First-principles data

antiperovskite Ni<sub>3</sub>InN / r²SCAN / density of states N(E) averaged over approximately E<sub>F</sub> ± 0.2 eV 0.347 states/eV per atom
tetragonal Sc<sub>3</sub>HfCu<sub>2</sub> in P4/mmm / optB88-vdW / density of states N(E) averaged over approximately E<sub>F</sub> ± 0.2 eV 0.972 states/eV per atom
tetragonal Fe2B in I4/mcm / PBEsol / density of states N(E) averaged over approximately E<sub>F</sub> ± 0.2 eV 0.840 states/eV per atom / DOS spin polarization near E<sub>F</sub> -9.64 % / maximum site-projected spin moment 1.690 μB; vs experiment: ordered moment = 1.9 μB (tetragonal CuAl2-type, for Fe)
cubic TiCu<sub>2</sub>Ga in Fm-3m, keeping the TiCu<sub>2</sub>Al lattice / r²SCAN-L / density of states N(E) averaged over approximately E<sub>F</sub> ± 0.2 eV 0.422 states/eV per atom / Fermi velocity averaged over the Fermi surface 4.929 10⁵ m/s
tetragonal IrCu in P4/nmm / LDA / density of states N(E) averaged over approximately E<sub>F</sub> ± 0.2 eV 0.721 states/eV per atom / Fermi velocity averaged over the Fermi surface 3.400 10⁵ m/s / modulus of rigidity (Hill average) 123.5 GPa / VRH-averaged elastic modulus E 321.8 GPa / stiffness matrix element C11 469.4 GPa / stiffness matrix element C12 190.2 GPa
tetragonal Hf<sub>3</sub>Te<sub>2</sub> in I4/mmm, +1.5% (001) biaxial strain, out-of-plane dimension fixed / LDA / density of states N(E) averaged over approximately E<sub>F</sub> ± 0.2 eV 0.559 states/eV per atom
Lu2SiSe in P4/mmm / MS-B86bl / density of states N(E) averaged over approximately E<sub>F</sub> ± 0.2 eV 0.183 states/eV per atom / Fermi velocity averaged over the Fermi surface 5.971 10⁵ m/s
Hf2SSe2Te in P3m1 / rev-vdW-DF2 / density of states N(E) averaged over approximately E<sub>F</sub> ± 0.2 eV 0.219 states/eV per atom